Calculated properties

MgCd₃Te₂Se₂ (Cmm2)
functional: MACE-MPA-0+D3(BJ) (machine-learned potential)
bulk modulus: 42 GPa

rubidium silver gold selenide RbAgAu₂Se₂ (C2/m)
functional: r²SCAN
hole mass (harmonic mean over directions): 0.471 m_e
shear modulus (Hill average): 6.96 GPa
Young's modulus (Hill average): 18.00 GPa
energy of mixing from RbAg3Se2 and RbAu3Se2 in the P-3m1 structure: -18.63 meV/atom
Poisson's ratio (Hill average): 0.293
longitudinal speed of sound in a polycrystal: 1.862 km/s

CdSbO₂Cl(1 1 0) surface (P2₁/m), d_slab = 6.6 Å
functional: r²SCAN
ionization potential: 6.66 eV

zirconium titanium molybdenum carbide Zr₂TiMoC₄ (R3m), Ge atom occupying a C lattice site (next to 3 Mo and 3 Zr), 1 of 16 replaced
functional: LDA
remark: doubtful: it includes the strain energy of another functional's geometry
substitution energy: 1.90 eV

AlB₂PAs₂(1 0 0) surface (Imm2), d_slab = 8.8 Å
functional: HSE06
electron affinity: 4.52 eV

Ta3Nb4Co6 (R-3m), (10-11) surface, 12.6 Å film
functional: HISS
work function: 4.20 eV

bismuth telluride Bi₂Te (P3̄m1), Mn atom occupying a Bi lattice site (site 2 of 3), 1 of 24 replaced
functional: rVV10
remark: doubtful: the moment doesn't fit the electron count, so bands are partly filled on this k-mesh
net spin moment of the cell: 4.667 μB
largest spin moment on one atom: 4.344 μB

Pb₂CdSTe₂ (P3̄m1)
functional: r²SCAN+rVV10
formation energy: -0.53 eV/atom

KMgSbCl₆ (P312), Ge atom occupying a Sb lattice site, with 25% germanium
functional: PBEsol
net spin moment of the cell: 1 μB
largest spin moment on one atom: 0.274 μB

intermetallic BaPdInSn₂, (100)-oriented film, ≈10-Å-thick layer with the outermost In substituted by Ga, indices in the ordered crystal's lattice basis
functional: LDA
work function: 3.54 eV

six-layer hexagonal barium ruthenium trioxide, Se atom occupying an O lattice site (site 2 of 2), 1 of 18 replaced
functional: HSE06
density of states within about 0.4 eV of the Fermi level: 0.374 states/eV per atom

hexagonal dilithium peroxide (P6₃/mmc)
functional: PBEsol
theoretical widest gap near the Fermi level: 2.139 eV
theoretical gap between filled and empty levels: 2.139 eV
lab value: optical gap = 3.0 eV (powder, 295 K, UV/Vis diffuse reflectance)

hafnium tin selenide Hf₂Sn₃Se₁₀ (C2/m), two-dimensional crystal, 1-layer
functional: r²SCAN+D3(BJ)
theoretical band gap: 0.37 eV

LiBrF₄ (I4̄), S atom occupying a Br lattice site, with 12.5% sulfur
functional: AM05
net spin moment of the cell: 1 μB
largest spin moment on one atom: 0.418 μB

TiCu2Ni3 (Imm2)
functional: SevenNet-l3i5 (machine-learned potential)
volume: 12.2 Å³/atom

zirconium titanium sulfide Zr₃Ti₂S₁₀ (P1̄)
functional: LDA
theoretical widest gap near the Fermi level: 0.303 eV
theoretical gap between filled and empty levels: 0.303 eV

intermetallic Ag₂Al (Cm), neutral Ag vacancy defect (site 3 of 4), 36-atom supercell, Al-rich conditions
functional: PBEsol
formation energy: 0.76 eV

NaCu₃ZrTe₂S₂ (Cmm2)
functional: r²SCAN
volume: 23.5 Å³/atom

CuGeO₃ (copper metagermanate) (C2/m), two-dimensional crystal, 1-layer
functional: HSE06+D3
remark: not the ground state
theoretical band gap: 3.55 eV
lab value: bulk CuGeO3 (orthorhombic chain germanate, Pmma): band gap = 3.5 eV (optical absorption)

intermetallic TiMn₂Al (P4/mmm), neutral Al vacancy defect, 32-site supercell, all Δμ = 0 relative to the elemental phases
functional: PET-OMat-S (machine-learned potential)
formation energy: 3.32 eV

FeN2 (Pnnm), (010) surface, 9.1 Å film
functional: LDA
work function: 4.71 eV

potassium niobium ruthenium oxide K₂NbRuO₆ (Fm3̄m)
functional: r²SCAN+rVV10
density of states within about 0.4 eV of the Fermi level: 0.462 states/eV per atom

intermetallic MgMoRh₂ (P4/mmm), neutral Rh vacancy defect, 32-site supercell, all Δμ = 0 relative to the elemental phases
functional: PBEsol
formation energy: 2.59 eV

silver ruthenium bromide Ag₂RuBr₆, neutral Ru vacancy defect in a sheet, supercell of 36 atoms
functional: PBEsol
height between the outermost atoms: 3.339 Å
mean outward shift of the defect site's first shell of neighbours: 0.282 Å
largest shift of a host atom: 0.354 Å

Zr2TiGeO8 (P2), Bi substituting for Ge, 1 in 4
functional: PBEsol
remark: doubtful
theoretical widest gap near the Fermi level: 1.517 eV

CaPtGa2 (Cmcm), (010) surface, 10.1 Å film
functional: r²SCAN
density of states within about 0.2 eV of the Fermi level: 0.454 states/eV per atom

Co2AsTe2, sheet
functional: HSE06
remark: doubtful
work function: 5.00 eV

intermetallic TaAu₅ (Amm2), Mo atom occupying a Ta lattice site, 1 of 6 replaced
functional: PBEsol
density of states within about 0.4 eV of the Fermi level: 0.514 states/eV per atom

CdAs₂ (cadmium diarsenide) (P2₁/c), (1 0 0) face, d_slab = 9.6 Å
functional: r²SCAN
electron affinity: 3.58 eV

Sc2S3 (R-3c), (10-10) surface, 3.7 Å film
functional: r²SCAN+rVV10
surface energy: 0.63 J/m2

Mo6GaSi (Pm-3), Al substituting for Si, 1 in 4
functional: r²SCAN
substitution energy: 0.31 eV

intermetallic TaRhCoZn(1 0 0) surface (I4̄m2), d_slab = 6.0 Å
functional: PBEsol
work function: 4.61 eV